{"formula": "SnPtS2Se2", "sg": "Cm", "xc": "vdW-DF-cx", "computed bandgap [eV]": 0.30}
{"formula": "Al2Ga3P3Se3", "sg": "Pm", "xc": "optB88-vdW", "computed bandgap [eV]": 0.91}
{"formula": "La1 S4 Tl2 Y1", "sg": "P2/m", "case": "+2.4% (001) biaxial strain", "xc": "DSH", "computed bandgap [eV]": 2.67}
{"formula": "S1 Sb4 Se1 Te4", "sg": "P2/m", "xc": "HSE06", "computed bandgap [eV]": 0.40}
{"formula": "Mo1 Pt6 Ta1", "sg": "P-6m2", "xc": "HSE06", "computed bandgap [eV]": 0.00}
{"formula": "Cu1 La2 Pt1", "sg": "Amm2", "xc": "HISS", "computed bandgap [eV]": 0.00}
{"formula": "As1 Hf1 Rh1", "sg": "F-43m", "case": "in the TiRhAs lattice", "xc": "LDA+SOC", "computed bandgap [eV]": 0.94}
{"formula": "rutile vanadium(IV) oxide", "sg": "P42/mnm", "case": "+2% uniaxial deformation along [110]", "xc": "BEEF-vdW", "computed bandgap [eV]": 0.00, "experimental value": "unstrained VO2 (monoclinic M1, P21/c): optical gap 0.6 eV (insulating phase)"}
{"formula": "delafossite silver aluminium oxide", "sg": "R-3m", "xc": "WC", "computed bandgap [eV]": 1.44, "experimental value": "band gap 3.2 eV (3-layer polytype, powder, diffuse reflectance)"}
{"formula": "LaNbO4 (lanthanum orthoniobate)", "sg": "I41/a", "case": "-1.5% uniaxial deformation along [001]", "xc": "GW (G₀W₀@HSE06)", "computed bandgap [eV]": 6.44, "experimental value": "unstrained LaNbO4 (monoclinic fergusonite, C2/c): band gap 4.35 eV (powder, UV-vis diffuse reflectance)"}
{"formula": "Ba1 Cd1 Mo1 O6 Sr1", "sg": "F-43m", "case": "in the BaSrZnMoO6 lattice", "xc": "DD-PBE0", "computed bandgap [eV]": 3.86}
{"formula": "Ag2 Au1 Sn1", "sg": "P4/mmm", "xc": "LDA", "computed bandgap [eV]": 0.00}
{"formula": "Cu3 In2 Mg1", "sg": "P-3m1", "xc": "rMS-RPBEl", "computed bandgap [eV]": 0.00}
{"formula": "ZrS3", "sg": "P21/m", "xc": "B1WC", "computed bandgap [eV]": 2.04, "experimental value": "optical gap 2.17 eV (monoclinic, single crystal, optical transmission)"}
{"formula": "S1 Se1 W1", "sg": "R3m", "case": "+0.5% (0001) biaxial strain", "xc": "B3LYP", "computed bandgap [eV]": 1.91, "experimental value": "S1 Se1 W1 (R3m): optical gap 1.77 eV (film, 1 layer, 295 K, micro-photoluminescence peak)"}
{"formula": "Ag1 Co2 Ru1", "sg": "P3m1", "xc": "LAK", "computed bandgap [eV]": 0.00}